Calculated properties

According to PBEsol+D3(BJ), InSbS₃ (Cmc2₁, no. 36) has a V/N of 22.1 Å³/atom.
According to B3LYP, MgO (I4/m, no. 87) has a computed minimum direct band gap of 5.379 eV. Experimentally, MgO (Fm-3m) has a band gap of 7.77 eV (reflectance).